DFT-PBE gives Ni$_{3}$Pt$_{3}$Fe$_{2}$ [P$\bar{4}$m2] a V/N of 13.2 Å³/atom.
Measurements on unstrained SrTiO3 (perovskite, Pm-3m) find a band gap of 3.25 eV (ellipsometry). GW (G0W0@PBE) gives cubic SrTiO3 [Pm-3m] (-4.5% uniaxial strain along [111], other dimensions held) a calculated energy gap of 3.29 eV.
DFT-PBE gives Li$_{2}$SrSi$_{2}$ [I4/mmm] (remark: without LO-TO splitting) a highest-frequency Γ mode without LO–TO splitting of 424 cm⁻¹.
DFT-r2SCAN gives NbH [I4/mmm] (-1.5% (001) biaxial strain) (remark: without LO-TO splitting) a highest-frequency Γ mode without LO–TO splitting of 1559 cm⁻¹.
LDA (VWN) predicts that CeCo2Ge2 [I4/mmm, #139] has a highest spin moment of any atom of 0.000 Bohr magnetons.
DFT-PBE gives β-tin Si (under uniaxial strain of -2.4% in the [110] direction) a mean density of states in a window of roughly ±0.2 eV centred on E$_{F}$ of 0.349 states/eV per atom, an average Fermi velocity of 12.55 10⁵ m/s, an E$_{strained}$ − E$_{unstrained}$ of 6.717 meV/atom and a tension-positive uniaxial stress of -5.958 GPa.
HSE06@PBE gives InAlO3 [R32] (-0.8% biaxial strain in the (11-20) plane) a calculated lowest direct band-gap energy E$_{dir}$ of 4.555 eV.
SevenNet-l3i5 (machine-learned potential) predicts that CdZn3S2Se2 [P3m1] has a Voigt–Reuss–Hill shear modulus of 20.09 GPa, an E$_{VRH}$ of 54.01 GPa, a c$_{11}$ of 82.61 GPa, a c$_{12}$ of 45.16 GPa, a c$_{13}$ of 39.07 GPa and a c$_{33}$ of 110.5 GPa.
DFT-PBE predicts that vacancy-ordered double perovskite Cs2GeCl6 [Fm-3m] has a static dielectric constant ε$_{0}$ of 6.2.
PET-MAD-S 1.6 (machine-learned potential) predicts that B2 ZnTi ((001) in-plane biaxial strain of +1.6%, no out-of-plane cell relaxation) has an E$_{strained}$ − E$_{unstrained}$ of 5.490 meV/atom and an average of the two in-plane principal stresses (tension taken as positive) of 3.494 GPa.
When TaS2 (P63/mmc) is measured, the volume is 19.18 Å³/atom (diffraction). r2SCAN+rVV10 gives 2H-TaS$_{2}$ [P6$_{3}$/mmc] a V/N of 19.4 Å³/atom.
DFT-PBEsol gives SnGe$_{2}$Te$_{3}$ [P$\bar{3}$m1] (under uniaxial strain of +4.5% in the [11$\bar{2}$0] direction) an average strain perpendicular to the loading direction of -1.141 %.
PET-OMat-S+D3(BJ) (machine-learned potential) gives ordered W$_{0.75}$Mo$_{0.25}$S$_{2}$ [P$\bar{6}$m2] (+2.4% (0001) biaxial strain) an E$_{strained}$ − E$_{unstrained}$ of 16.50 meV/atom and an average of the two in-plane principal stresses (tension taken as positive) of 6.087 GPa.
DFT (LDA) predicts that AlTi$_{5}$I$_{2}$ [I4/mmm] (-3% strain along [001], no Poisson relaxation) has an E$_{strained}$ − E$_{unstrained}$ of 3.786 meV/atom and a tension-positive uniaxial stress of -2.168 GPa.
r2SCAN+rVV10 predicts that a two-dimensional crystal of HgGeSe$_{2}$ (remark: doubtful: the gap is so narrow that the bands may be crossed or inverted) has a calculated energy gap of 0.11 eV.
MACE-MPA-0 (machine-learned potential) predicts that Sn2CGe [P-4m2] has a bulk modulus B of 78 GPa.
DFT-PBEsol gives Hg2MgSeTe2 [Imm2] (remark: doubtful: the gap is so narrow that the bands may be crossed or inverted) a calculated energy gap of 0.03 eV.
DFT-PBE gives ordered Pb$_{4}$CdS$_{2.5}$Te$_{2.5}$ [Cm] (under uniaxial strain of +2% in the [100] direction) an average electron effective mass of 0.28 m_0.
DFT (LDA) gives ZrPbO$_{2}$Se [P4/mmm] a V/N of 18.1 Å³/atom.
WC predicts that half-Heusler NiScSb has a VRH Poisson's ratio of 0.239, an aggregate compressional wave velocity V$_{P}$ of 5.579 km s⁻¹, a polycrystalline transverse sound velocity of 3.267 km s⁻¹ and a θ$_{D}$ from the mean sound velocity of 409.1 K.
WC predicts that Si$_{2}$CGe [Pm] has a mean density of states in a window of roughly ±0.2 eV centred on E$_{F}$ of 0.065 states/eV per atom.
LAK gives Pt [Fm-3m] (at 8 GPa) a mean density of states in a window of roughly ±0.2 eV centred on E$_{F}$ of 1.765 states/eV per atom and an average Fermi velocity of 4.197 10⁵ m/s.
DFT-PBE predicts that a two-dimensional crystal of ordered Hf$_{0.25}$Zr$_{0.75}$S$_{2}$ has an a of 7.355 Å, an average distance from each atom to its closest neighbor of 2.563 Å and a thickness t measured between outermost atomic centres of 2.899 Å.
PBE+D3(BJ) predicts that VMo$_{2}$WTe$_{8}$ [Pm] (+2.4% (001) biaxial strain) has a V/N of 24.6 Å³/atom.